DFT results

compound	space group	experiment	method	result
Na5V3O8	P1, triclinic	-	r2SCAN+rVV10	volume 10.5 Å³/atom
BaCa(CO3)F2	P63/mmc, hexagonal	-	r²SCAN	formation energy per atom -3.09 eV/atom
BaSrHf2O6	I-42m, tetragonal	-	G0W0 with spin-orbit coupling	theoretical E_g 5.99 eV
SnP2Se6	P-31c, trigonal	-	r²SCAN	electronic dielectric permittivity ε_el (r2SCAN meta-GGA) 8.18
ScMnCo2Ge2	Pmn21, orthorhombic	-	r²SCAN	volume 14.5 Å³/atom
Ni5V2O8F4	P-1, triclinic	-	HSE06	theoretical smallest valence-to-conduction band separation at the same k-point 4.18 eV
Lu2GeBr2	R-3m, rhombohedral	-	r2SCAN+rVV10	theoretical density 7.18 g/cm³; energy above the convex hull of competing phases -37 meV/atom; energy of cohesion 4.82 eV/atom
MgTa2Si2	P4/mbm, tetragonal	-	r²SCAN	formation energy per atom -0.33 eV/atom
silver bismuth telluride	R-3m, rhombohedral	AgBiTe2 (phase not stated): density 8.14 g/cm³ (X-ray density)	r2SCAN+rVV10	theoretical density 8.18 g/cm³; energy above the convex hull of competing phases 13 meV/atom; energy of cohesion 2.87 eV/atom; DOS at E_F 0.04 per eV per atom
EuIrSi	I41md, tetragonal	-	r²SCAN	G 31 GPa; elastic modulus (E) 84 GPa
Li6MnFe8O16	P1, triclinic	-	r²SCAN	maximum atomic magnetic moment μ_max 3.87 μB; magnetic polarization J 0.16 T; energetic preference for ferromagnetism over the lowest-lying alternative ordering -380 meV per magnetic atom
NaCoCrF6	Pc, monoclinic	-	PBE	maximum atomic magnetic moment μ_max 2.54 μB; magnetic polarization J 0.00 T; energetic preference for ferromagnetism over the lowest-lying alternative ordering -20.5 meV per magnetic atom
LiVSiO4	Imma, orthorhombic	-	r2SCAN+U	magnetization M 0.00 Bohr magnetons per atom
PN2H	P1	-	HSE06	theoretical E_g 5.64 eV
potassium aurate	Pmmm, orthorhombic	-	r²SCAN	formation energy per atom -0.87 eV/atom
AlHTe	Pnnm, orthorhombic	-	HSE06	volume 24.6 Å³/atom
La2ScCl9	P63, hexagonal	-	HSE06	theoretical E_g 5.52 eV
Li5CuSe3	Imm2	-	r²SCAN	electronic dielectric permittivity ε_el (r2SCAN meta-GGA) 4.84
anticotunnite sodium sulphide	-	Na2S (Fm-3m): volume 23.39 Å³/atom (diffraction)	r2SCAN+rVV10	volume 20.8 Å³/atom
WMoF6	Fm-3m	-	r²SCAN	formation energy per atom -2.38 eV/atom
rubidium telluride	Pbcm, orthorhombic	-	r²SCAN	volume 50.4 Å³/atom
CsPdPS4	I4/mcm, tetragonal	-	PBE	formation energy per atom -0.69 eV/atom
Rb3(OH)3·2H2O	P1, triclinic	-	r2SCAN+rVV10	volume 12.0 Å³/atom
NiFe2SiO6	R3, rhombohedral	-	r2SCAN+U	maximum atomic magnetic moment μ_max 3.93 μB; magnetic polarization J 1.00 T; energetic preference for ferromagnetism over the lowest-lying alternative ordering -57 meV per magnetic atom
Cs5V2As4	I222, orthorhombic	-	HSE06	theoretical E_g 0.77 eV
Hf2N2S	P-3m1, trigonal	-	r²SCAN	theoretical density 9.73 g/cm³; energy above the convex hull of competing phases 15 meV/atom; energy of cohesion 7.03 eV/atom
SrReRhSi2	P4/nmm, tetragonal	-	r²SCAN	compression modulus 94 GPa
MgInPTe	R3m	-	HSEsol	formation energy per atom -0.59 eV/atom
NpWB4	Pbam, orthorhombic	-	r²SCAN	theoretical density 11.94 g/cm³; energy above the convex hull of competing phases -18 meV/atom; energy of cohesion 6.73 eV/atom; DOS at E_F 0.24 per eV per atom
VWC2	R-3m	-	r²SCAN	theoretical density 11.09 g/cm³; energy above the convex hull of competing phases 236 meV/atom; energy of cohesion 7.12 eV/atom; DOS at E_F 0.51 per eV per atom
Rb3AlO3	C2/m, monoclinic	-	PBE	volume 20.4 Å³/atom
Fe6Rh2N	Cmmm, orthorhombic	-	r²SCAN	energetic preference for ferromagnetism over the lowest-lying alternative ordering 26 meV per magnetic atom